cubic C [Fd-3m], (001)-plane biaxial strain: -1.6%
functional: SCC-DFTB (tight binding)
me*: 0.37 m_e
expt.: unstrained C (diamond, Fd-3m): electron mass 0.386 m_e (single crystal, conductivity, time-resolved cyclotron resonance)

defect chalcopyrite HgGa2S4 [I-4]
functional: PET-MAD-S 1.6+D3(BJ) (machine-learned potential)
volume: 22.4 Å^3/atom
expt.: volume 22.21 Å³/atom (diffraction)

wurtzite AlN [P63mc], +3% biaxial strain in the (0001) plane
functional: GGA-PBEsol
calculated minimum direct band gap: 3.479 eV
expt.: unstrained AlN (wurtzite, P63mc): band gap 6.2 eV (298 K)

rock-salt ZrN, 4 GPa
functional: GGA-PBEsol
volume: 11.6 Å^3/atom
expt.: ZrN (Fm-3m) at ambient pressure: volume 11.99 Å³/atom (diffraction)